{"formula": "alpha-titanium", "xc": "DFT-PBEsol", "remark": "without LO-TO splitting", "highest zone-center phonon [cm⁻¹]": 194}
{"formula": "Ta2Nb4AsP5", "sg": "Cm", "case": "+1% uniaxial strain along [010]", "xc": "DFT (r2SCAN)", "lattice constant a [Å]": 11.93, "lattice constant b [Å]": 3.376, "lattice constant c [Å]": 10.05, "density [g/cm³]": 8.236, "mean distance to the nearest neighbour [Å]": 2.542, "shortest distance from Ta to its first shell of neighbours [Å]": 2.532}
{"formula": "Sn2LaTaO6", "sg": "C2/m, No. 12", "xc": "DFT-PBEsol", "density [g/cm³]": 7.077, "mean distance to the nearest neighbour [Å]": 2.080, "lattice constant a [Å]": 9.854, "lattice constant b [Å]": 5.692, "lattice constant c [Å]": 6.527, "β of the conventional cell [°]": 123.1}
{"formula": "CdHgIn2Al2O8", "sg": "Pm", "xc": "DFT-PBE", "lattice constant a [Å]": 5.805, "lattice constant b [Å]": 3.352, "lattice constant c [Å]": 9.405, "density [g/cm³]": 6.719, "mean distance to the nearest neighbour [Å]": 2.019, "β of the conventional cell [°]": 101.9}
{"formula": "GeSiC2", "sg": "Pmm2, No. 25", "xc": "rSCAN", "remark": "doubtful: it includes the strain energy of another functional's geometry", "formation energy [eV per atom]": 0.71}
{"formula": "Sb2AsPF", "sg": "C2/m, No. 12", "case": "(001)-plane biaxial strain: +2%, cell clamped out of plane", "xc": "PBE+D3(BJ)", "density of states within about 0.2 eV of the Fermi level [states/eV per atom]": 0.164, "energy relative to the unstrained cell [meV/atom]": 4.690, "mean in-plane stress, positive in tension [GPa]": 1.759}
{"formula": "cobaltous oxide", "sg": "R-3m, No. 166", "xc": "DFT-PBE", "remark": "doubtful: this method may have relaxed the cell to another structure than the given one", "density [g/cm³]": 6.751, "mean distance to the nearest neighbour [Å]": 2.106, "lattice constant a [Å]": 2.827, "lattice constant c [Å]": 7.990, "mean distance from the Co site to its 6 nearest neighbours [Å]": 2.106, "experiment": "CoO (rock salt, Fm-3m): density 6.44 g/cm³ (303 K, X-ray density)"}
{"formula": "Zr2VWMn4", "sg": "R-3m", "xc": "PET-OMat-S (machine-learned potential)", "lowest optical phonon at the zone centre (negative if imaginary) [cm⁻¹]": 148.9}
{"formula": "SnSb2Te4", "sg": "R-3m, No. 166", "xc": "DFT (LDA)", "calculated band gap [eV]": 0.00}
{"formula": "ZnSiO3", "sg": "Imm2", "case": "-1% biaxial strain in the (010) plane", "xc": "DFT-PBEsol", "calculated band gap [eV]": 2.57}
{"formula": "Na2O", "sg": "Pn-3m", "xc": "DFT (LDA)", "electron effective mass [electron masses]": 0.22}
{"formula": "Ru2PtIrSi4", "sg": "Pm, No. 6", "xc": "DFT-PBE", "density [g/cm³]": 10.35, "mean distance to the nearest neighbour [Å]": 2.435, "lattice constant a [Å]": 5.680, "lattice constant b [Å]": 3.077, "lattice constant c [Å]": 6.438, "β of the conventional cell [°]": 90.07}
{"formula": "moly disilicide", "sg": "Fm-3m, No. 225", "xc": "DFT-PBEsol", "volume [Å³ per atom]": 16.3, "experiment": "MoSi2 (I4/mmm): volume 13.42 Å³/atom (diffraction)"}
{"formula": "L21 MnFe2Si", "case": "[111] axis strained uniaxially by +2%", "xc": "DFT-PBE", "calculated band gap [eV]": 0.00}
{"formula": "Zr4Al2CN", "sg": "P-3m1, No. 164", "xc": "DFT-PBE", "remark": "doubtful: it includes the strain energy of another functional's geometry", "formation energy [eV per atom]": -0.91}
{"formula": "Sc2PtLi", "sg": "Fm-3m, No. 225", "xc": "PET-OMAD-S (machine-learned potential)", "volume [Å³ per atom]": 17.3}
{"formula": "γ-nickel", "xc": "DFT-PBEsol", "remark": "doubtful", "density [g/cm³]": 9.392, "experiment": "density 8.9 g/cm³ (fibre)"}
{"formula": "MoSeTe", "sg": "R3m, No. 160", "case": "+1% (0001) biaxial strain", "xc": "PBE+D3(BJ)", "lattice constant a [Å]": 3.424, "lattice constant c [Å]": 19.54, "density [g/cm³]": 7.597, "mean distance to the nearest neighbour [Å]": 2.600, "shortest distance from Te to its first shell of neighbours [Å]": 2.709, "longest distance from Te to its first shell of neighbours [Å]": 2.709}
{"formula": "AlCu", "sg": "R-3m, No. 166", "case": "-3% (0001) biaxial strain", "xc": "DFT-PBEsol", "volume [Å³ per atom]": 12.7, "experiment": "unstrained AlCu (C2/m): volume 14.03 Å³/atom (diffraction)"}
{"formula": "YIn2N3", "sg": "P-3m1", "xc": "DFT-PBEsol", "remark": "doubtful", "hole mass (harmonic mean over directions) [m_e]": 0.632}
{"formula": "Mg3CdF8", "sg": "Pm-3m, No. 221", "xc": "GLLB-SC", "calculated smallest direct gap [eV]": 8.704}
{"formula": "AlSc2InN4", "sg": "P4/mmm", "xc": "DFT-PBEsol", "electron effective mass [electron masses]": 0.27}
{"formula": "Ba2TiSnO6", "sg": "P4/mmm, No. 123", "case": "(110)-plane biaxial strain: -3%, cell clamped out of plane", "xc": "DFT-PBE", "remark": "doubtful", "hole mass (harmonic mean over directions) [m_e]": 1.129, "energy relative to the unstrained cell [meV/atom]": 31.85}
{"formula": "yttrium orthotantalate", "sg": "P-4m2, No. 115", "xc": "GW (G0W0 from PBEsol)", "calculated smallest direct gap [eV]": 4.176, "experiment": "YTaO4 (C2/c): optical gap 5.0 eV (single crystal, absorption edge from Tauc plots of polarized transmittance)"}
{"formula": "Ta3Zr2CrN6", "sg": "P3m1, No. 156", "case": "with the lattice vectors of Ta3Mo2CrN6", "xc": "DFT-PBE", "density of states within about 0.4 eV of the Fermi level [states/eV per atom]": 0.412}
{"formula": "SnGe4Se2Te3", "sg": "I4mm, No. 107", "xc": "DFT-PBE", "formation energy [eV per atom]": -0.13}
{"formula": "SiGe", "sg": "Cm, No. 8", "xc": "Tersoff (force field)", "shear modulus (Hill average) [GPa]": 55.99, "Young's modulus (Hill average) [GPa]": 138.1}
{"formula": "Mg3Zn2O5", "sg": "R-3m", "case": "-1.5% uniaxial strain along [0001]", "xc": "DFT-PBEsol", "lattice constant a [Å]": 3.011, "lattice constant c [Å]": 35.98, "density [g/cm³]": 5.003, "mean distance to the nearest neighbour [Å]": 2.103, "shortest distance from Mg to its first shell of neighbours [Å]": 2.095, "longest distance from Mg to its first shell of neighbours [Å]": 2.111}
{"formula": "Pb7SeTe6", "sg": "C2/m", "case": "+0.8% biaxial strain in the (001) plane", "xc": "DFT-PBEsol", "longest distance from Pb to its first shell of neighbours [Å]": 3.265, "strain normal to the (001) plane [%]": -0.706}
{"formula": "MnPd", "sg": "Pm-3m, No. 221", "xc": "DFT (LDA)", "volume [Å³ per atom]": 13.5, "experiment": "volume 15.63 Å³/atom (diffraction)"}
{"formula": "VGe2Sb", "sg": "R3m", "case": "+3.6% biaxial strain in the (0001) plane", "xc": "DFT-PBE", "volume [Å³ per atom]": 21.5}
{"formula": "2H-germanium carbide", "case": "input structure: wurtzite (B4)", "xc": "DFT (r2SCAN)", "density [g/cm³]": 5.904, "mean distance to the nearest neighbour [Å]": 1.974, "lattice constant a [Å]": 3.220, "lattice constant c [Å]": 5.301, "shortest distance from Ge to another atom [Å]": 1.974}